First-principles data

In4PN2Sb (P-4m2); HSE12 (remark: without LO-TO splitting); highest zone-center phonon: 471 cm⁻¹
CaMg5P4 (P-3m1), +2.4% biaxial strain in the (0001) plane; SevenNet-l3i5+D3(BJ) (machine-learned potential) (remark: without LO-TO splitting); highest zone-center phonon: 298 cm⁻¹
TaTe4 (P4/mcc); PBEsol (remark: without LO-TO splitting); highest zone-center phonon: 182 cm⁻¹
Y3CoAl3Si2 (P-62m); SG4 (remark: without LO-TO splitting); highest zone-center phonon: 346 cm⁻¹
GaGeTe (C2/m), +2.25% uniaxial strain along [100], other dimensions held; rVV10 (remark: doubtful: it relaxed to a cell whose proportions differ from the given one's by over 8%; without LO-TO splitting); highest zone-center phonon: 257 cm⁻¹; vs observed: unstrained GaGeTe (alpha, trigonal layered, R-3m): highest zone-centre phonon = 296 cm⁻¹ (300 K, Raman scattering)
Au5Pd (Cmmm); EAM (force field) (remark: without LO-TO splitting); highest zone-center phonon: 140 cm⁻¹
Co7In (Fm-3m), on the lattice of Rh7In; HSE06 (remark: without LO-TO splitting); highest zone-center phonon: 262 cm⁻¹
BaPbW2O8 (I-4m2); PBEsol (remark: without LO-TO splitting); highest zone-center phonon: 948 cm⁻¹
Mo3N4V3 (P4mm); PET-OMat-S (machine-learned potential) (remark: without LO-TO splitting); highest zone-center phonon: 610 cm⁻¹
Ca2MgSi3 (R-3m); PBEsol (remark: without LO-TO splitting); highest zone-center phonon: 382 cm⁻¹
Si7Sn5 (Cm), at 1.5 GPa; PBEsol (remark: without LO-TO splitting); highest zone-center phonon: 481 cm⁻¹
OSc2 (P-3m1); PBEsol (remark: without LO-TO splitting); highest zone-center phonon: 423 cm⁻¹
Mn2NiPt9 (P-3m1), +0.8% biaxial strain in the (0001) plane; PET-OMat-S (machine-learned potential) (remark: without LO-TO splitting); highest zone-center phonon: 203 cm⁻¹
KLaPo2 (P6_3/mmc); r2SCAN (remark: without LO-TO splitting); highest zone-center phonon: 138 cm⁻¹
Au3RbSi (R3m), +1.5% biaxial strain in the (11-20) plane, other dimensions held; PET-OMat-S (machine-learned potential) (remark: without LO-TO splitting); highest zone-center phonon: 254 cm⁻¹
Cl4CsRb2Tl (P2/m); HSE06 (remark: without LO-TO splitting); highest zone-center phonon: 146 cm⁻¹